We ran SCAN on MnCdSb2S2 (Pm) and found that its total magnetic moment per atom is 0.47 μ_B/atom.

We ran DFT (PBEsol) on rhombohedral TaSiC<sub>2</sub> (R3m, no. 160) and found that its V/N is 12.2 Å3/atom.

We ran PET-OMat-S+D3(BJ) (machine-learned potential) on rhombohedral NiClI (R3m, no. 160) and found that its minimum optical phonon frequency ω<sub>min</sub> at the Γ point (imaginary modes negative) is 111.1 cm⁻¹.

We ran HSE06@PBE on orthorhombic SnSiO<sub>4</sub> (C222<sub>1</sub>, no. 20) and found that its calculated E<sub>gap</sub> is 4.75 eV.

We ran PBE+D3(BJ) on trigonal Mg<sub>3</sub>SbBi (P3m1, no. 156) and found that its minimum optical phonon frequency ω<sub>min</sub> at the Γ point (imaginary modes negative) is 66.90 cm⁻¹.

We ran DFT (PBE) on monoclinic Ta<sub>2</sub>O<sub>5</sub> (C2/m, no. 12) and found that its direction-averaged hole mass m<sub>h</sub> (harmonic mean) is 2.192 m₀.

We ran MACE-MPA-0 (machine-learned potential) on orthorhombic Au<sub>3</sub>TaS<sub>2</sub>Te<sub>2</sub> (Cmm2, no. 35) (-2.4% biaxial strain in the (010) plane) and found that its V/N is 27.6 Å3/atom.

We ran PET-OMat-S (machine-learned potential) on tetragonal Ge<sub>5</sub>SiN<sub>8</sub> (I-4, no. 82) and found that its incompressibility is 193 GPa.

We ran DFT (PBE) on TiNiSi4 (F222) and found that its electronic DOS in a window of about ±0.2 eV centered on the Fermi energy is 0.597 states/eV per atom.

We ran revTPSS on tetragonal BiVSi<sub>2</sub>S<sub>2</sub> (P4mm, no. 99) and found that its electronic DOS in a window of about ±0.2 eV centered on the Fermi energy is 0.333 states/eV per atom, its spin polarisation of the electronic states near the Fermi level is 35.01 % and its largest single-site spin moment (m<sub>max</sub>) is 1.210 Bohr magnetons.

Experiment gives unstrained RuSb2 (marcasite, Pnnm) a band gap of 0.29 eV (single crystal, electrical resistivity). We ran DFT (PBE) on marcasite-type RuSb2 (Pnnm) (+0.75% biaxial strain in the (100) plane) (remark: doubtful: so small a gap may close between the k-points) and found that its calculated E<sub>gap</sub> is 0.06 eV.

We ran revPBE+D3(BJ) on Cd3Zn2S4Se (R3m) and found that its elastic constant C<sub>13</sub> is 45.70 GPa, its elastic constant C<sub>33</sub> is 112.8 GPa, its elastic constant C<sub>44</sub> is 13.63 GPa, its Poisson's ratio (Voigt–Reuss–Hill average) is 0.372, its longitudinal wave velocity of the polycrystalline aggregate is 4.210 km/s and its transverse wave speed c<sub>T</sub> in a polycrystalline solid is 1.901 km/s.

We ran rSCAN on orthorhombic AlBN<sub>2</sub> (Pmm2, no. 25) and found that its calculated E<sub>gap</sub> is 3.14 eV.

When trigonal CuAsPCl (P3m1, no. 156) is calculated with PBE+D3(BJ), the V/N is 18.2 Å3/atom.

When orthorhombic PtNi<sub>2</sub>GeSi<sub>2</sub> (Pmm2, no. 25) is calculated with DFT (PBEsol), the incompressibility is 176 GPa.

We ran PET-OMAD-S (machine-learned potential) on monoclinic TaNbSb<sub>2</sub> (Cm, no. 8) and found that its V/N is 20.7 Å3/atom.

In the lab, unstrained GaInO3 (β-Ga2O3 type, C2/m) shows a band gap of 3.3 eV (approximate). We ran PBEsol0 on rhombohedral GaInO<sub>3</sub> (R-3, no. 148) (on the lattice of ScInO3) and found that its calculated E<sub>gap</sub> is 3.16 eV.

We ran DFT (PBE) on SrPbSn2O6 (I-42m) (+2% uniaxial strain along [001]) and found that its calculated E<sub>gap</sub> is 1.29 eV.

We ran GFN1-xTB (tight binding) on trigonal In<sub>6</sub>N<sub>5</sub>P (P3m1, no. 156) (+1.6% biaxial strain in the (0001) plane) and found that its E<sub>strained</sub> − E<sub>unstrained</sub> is 3.314 meV/atom and its direction-averaged in-plane stress σ<sub>ip</sub> (positive for tension) is 1.784 GPa.

We ran rev-vdW-DF2 on orthorhombic Au<sub>2</sub>WS<sub>4</sub> (P222, no. 16) and found that its relative energy vs. P-42m ordering is 84.64 meV/atom.

When orthorhombic Li<sub>2</sub>In<sub>3</sub>Sn<sub>2</sub>Pb (Pmmm, no. 47) is calculated with DFT (PBE), the total density of states (TDOS) at E<sub>F</sub> is 0.446 states/eV per atom.

When orthorhombic Ti<sub>2</sub>Nb<sub>3</sub>CN<sub>4</sub> (Immm, no. 71) (-1.2% biaxial strain in the (010) plane) is calculated with DFT (PBEsol) (remark: doubtful), the E<sub>strained</sub> − E<sub>unstrained</sub> is 7.457 meV/atom.

When tetragonal Ga<sub>2</sub>NP (P-4m2, no. 115) is calculated with PET-MAD-S 1.6 (machine-learned potential), the minimum optical phonon frequency ω<sub>min</sub> at the Γ point (imaginary modes negative) is 136.1 cm⁻¹.

When orthorhombic WMo<sub>3</sub>O<sub>8</sub> (Pmm2, no. 25) is calculated with r²SCAN+rVV10, the direction-averaged hole mass m<sub>h</sub> (harmonic mean) is 0.492 m₀.

When hexagonal ZrPd<sub>6</sub>Ge<sub>3</sub>Si<sub>3</sub> (P-6m2, no. 187) is calculated with DFT (r2SCAN), the formation energy from the elements is -0.36 eV per atom.

We ran PBE+D3(BJ) on orthorhombic TaWMo<sub>2</sub>Se<sub>8</sub> (Pmm2, no. 25) (+3% biaxial strain in the (010) plane, other dimensions held) and found that its E<sub>strained</sub> − E<sub>unstrained</sub> is 23.18 meV/atom and its direction-averaged in-plane stress σ<sub>ip</sub> (positive for tension) is 5.902 GPa.

We ran DFT (PBE) on cubic Na<sub>3</sub>CuCl<sub>4</sub> (P-43m, no. 215) and found that its calculated smallest valence-to-conduction band gap at the same k-point is 1.808 eV.

We ran DFT (PBEsol) on tetragonal LaLuAl<sub>2</sub>O<sub>6</sub> (I-42m, no. 121) (+2.4% biaxial strain in the (100) plane, other dimensions held) (remark: doubtful) and found that its E<sub>strained</sub> − E<sub>unstrained</sub> is 18.09 meV/atom.

When a sheet of Hg6Si2O7 (+1.2% uniaxial strain along a shortest lattice vector) is calculated with DFT-LDA, the EA is 2.90 eV.

Experiment gives WO3 (P21/c) an electron mass of 0.9 m_e (298 K, approximate value). When orthorhombic WO<sub>3</sub> (Cmcm, no. 63) is calculated with DFT (PBE), the conduction-band effective mass is 0.37 m₀.

We ran DFT-LDA on hexagonal CoAl (P-6m2, no. 187) and found that its total magnetic moment per atom is 0.17 μ_B/atom.

When tetragonal NbP (I4<sub>1</sub>md, no. 109) (at 7.5 GPa) is calculated with optB88-vdW, the minimum optical phonon frequency ω<sub>min</sub> at the Γ point (imaginary modes negative) is 177.7 cm⁻¹.